In experiments on unstrained CaO (cubic, Fm-3m), the refractive index is 1.838 (at 589 nm, 298 K). In experiments on unstrained CaO (rocksalt, Fm-3m), the electronic permittivity is 3.33. At the r2SCAN+D4 level, CaO (P63/mmc) (+1.5% biaxial strain in the (0001) plane) shows a frequency of the lowest Γ-point optical mode (negative values denote imaginary frequencies) of 177.5 cm⁻¹, an average high-frequency dielectric constant of 3.584, an orientationally averaged refractive index in the long-wavelength limit of 1.893 and a birefringence Δn (n$_{e}$ − n$_{o}$) of 0.019. According to MACE-MPA-0 (machine-learned potential), Nb$_{3}$Cr (Immm) has a B$_{0}$ of 198 GPa. In experiments on unstrained ScCuO2 (3-layer polytype, R-3m), the optical gap is 3.88 eV (powder, UV-vis absorption spectra). According to r2SCAN0, rhombohedral ScCuO$_{2}$ (+1% biaxial strain in the (11-20) plane) has a calculated band-gap energy of 4.59 eV. At the WC level, MoRu5 (P-62m) shows a volume per atom of 13.7 Å3/atom. According to r2SCAN meta-GGA, LuSbO$_{4}$ (I4$_{1}$/a) has a ρ of 8.256 g/cm3, a nearest-neighbor distance averaged over all atoms of 1.962 angstrom, a lattice parameter a of 5.149 angstrom, a c-axis length of 10.95 angstrom and an average Sb-site bond length (4 nearest neighbors) of 1.900 angstrom. According to r2SCAN meta-GGA, YPtGe$_{3}$ (I4mm) has a volume per atom of 19.4 Å3/atom. According to DFT (PBEsol), Mg$_{3}$ZnGe$_{4}$O$_{12}$ (C2) has a volume per atom of 11.0 Å3/atom. At the GAM level, TaNbAs$_{4}$ (Cm) shows a frequency of the lowest Γ-point optical mode (negative values denote imaginary frequencies) of 115.3 cm⁻¹. At the DFT (PBEsol) level, La$_{3}$As$_{2}$Te (Immm) shows a frequency of the lowest Γ-point optical mode (negative values denote imaginary frequencies) of 67.76 cm⁻¹. At the BEEF-vdW level, TaNbPt$_{2}$ (C2/m) shows a volume per atom of 16.6 Å3/atom. At the DFT (PBEsol) level, Ba$_{2}$SF$_{2}$ (P$\bar{3}$m1) shows a volume per atom of 24.1 Å3/atom. Measurements on unstrained GaAs (F-43m) find a volume of 22.59 Å³/atom (diffraction). According to GFN1-xTB (tight binding), SC16 gallium(III) arsenide (Pa$\bar{3}$) (+2% uniaxial strain along [001]) has a volume per atom of 22.3 Å3/atom. According to HSE06 hybrid DFT, dipotassium diselenide (Cmce) has a calculated minimum direct energy gap of 2.625 eV. According to LDA (VWN), Ni$_{2}$InSn (P$\bar{6}$m2) has a DOS near E$_{F}$ (about ±0.4 eV) of 0.519 states/eV per atom. At the PET-OMAD-S (machine-learned potential) level, Pb$_{4}$SnS$_{3}$Se$_{2}$ (Imm2) shows a frequency of the lowest Γ-point optical mode (negative values denote imaginary frequencies) of -88.45 cm⁻¹. At the SCAN+rVV10 level, Cs$_{2}$AcLaSe$_{4}$ (P2/m) (remark: doubtful) shows an effective mass of electrons of 0.53 m_0. According to DFT-LDA, K$_{2}$AlGaTe$_{4}$ (I$\bar{4}$2m) has a harmonic mean of the directional hole effective masses of 0.538 m_0, a Voigt–Reuss–Hill shear modulus of 16.10 GPa, a modulus of elasticity (Hill average) of 39.84 GPa, an elastic stiffness constant C$_{11}$ of 40.89 GPa and an elastic stiffness constant C$_{12}$ of 16.87 GPa. At the DFT (PBEsol) level, Ti2C (Pbcn) shows a volume per atom of 12.7 Å3/atom. According to HSE06+D3(BJ), HfSnPtSe$_{6}$ (R3) (+2.4% biaxial strain in the (0001) plane) has a calculated minimum direct energy gap of 1.364 eV, an elastic strain energy of 10.01 meV atom⁻¹ and an average in-plane stress (tensile positive) of 2.817 GPa. According to GFN1-xTB (tight binding), Al3P2As (I-4m2) has an elastic stiffness constant C$_{44}$ of 45.49 GPa, a Poisson's ratio (Voigt–Reuss–Hill average) of 0.285, an empirical Vickers hardness estimate of 5.250 GPa, a polycrystalline longitudinal elastic wave velocity v$_{l}$ of 6.416 km/s, an isotropic aggregate V$_{S}$ of 3.518 km/s and a θ$_{D}$ from the mean sound velocity of 420.2 K. At the TM level, MgZn$_{3}$S$_{4}$ (Pmm2) (remark: doubtful: it includes the strain energy of another functional's geometry) shows a formation energy of -0.94 eV/atom. According to HSE06 hybrid DFT, Sn2GeSi5 (P-42m) (+4.5% uniaxial strain along [110], other dimensions held) has a calculated minimum direct energy gap of 0.535 eV. According to vdW-DF2, Sr2SeI2 (P-3m1) (on the lattice of Sr2TeI2) has a frequency of the lowest Γ-point optical mode (negative values denote imaginary frequencies) of 37.85 cm⁻¹. According to r2SCAN meta-GGA, SnCd2SSe2 (P3m1) has a frequency of the lowest Γ-point optical mode (negative values denote imaginary frequencies) of 45.90 cm⁻¹.